First-principles data

| Formula | Symmetry | System | Method | Result | expt. |
|---|---|---|---|---|---|
| W3Mo | Cmmm | - | r2SCAN-L | DOS within ~0.2 eV of EF 0.476 states/eV per atom; average vF 7.320 10⁵ m/s | - |
| Fe₂CrCSn | P4/mmm, no. 123 | [001] axis strained by +3%, remaining dimensions unchanged | DFT (LDA) | magnetization M 0.83 μ_B/atom | - |
| BiSBr | P6₃mc, no. 186 | - | r2SCAN50 | calculated smallest direct gap 4.404 eV | BiSBr (Pnma): smallest direct gap 2.03 eV (film, photothermal deflection spectroscopy) |
| CaSnTi₂O₆ | Amm2, no. 38 | - | LC-ωPBE | calculated smallest direct gap 7.960 eV | - |
| Y₆Zn₄AlGa | C2/m, no. 12 | - | DFT-HSE06 | cell volume per atom 23.1 Å³ per atom | - |
| La₃CuAl₃Ge₂ | P-62m, no. 189 | - | HISS+SOC | cell volume per atom 22.6 Å³ per atom | - |
| Li3TaO4 | C2/m | - | DFT-HSE06 | calculated E_gap 3.82 eV | Li3TaO4 (alloy, Fm-3m): band gap 4.65 eV |
| HfNbInAl | P4mm, no. 99 | - | DFT-PBEsol | in-plane ρλ product 13.80 10⁻¹⁶ Ω m²; Poisson's ratio νH in the Hill approximation 0.289; vL (polycrystal) 4.780 km/s; transverse acoustic velocity vT in polycrystalline form 2.605 km/s; Debye temperature from elastic wave velocities 326.7 K | - |